Computed values

CsSbS₂ in P2₁/c by r2SCAN-L => mean atomic volume 34 Å³/atom; vs experimental value: volume 32.64 Å³/atom (diffraction)
Ni3Sn-type LaAl₃ by optB88-vdW => mean atomic volume 22 Å³/atom
FeB-type MnB in Pnma by optB88-vdW => mean atomic volume 8 Å³/atom; vs experimental value: volume 8.58 Å³/atom (diffraction)
zinc blende CuI by r2SCAN+D4 => mean atomic volume 27 Å³/atom; vs experimental value: volume 29.08 Å³/atom (diffraction)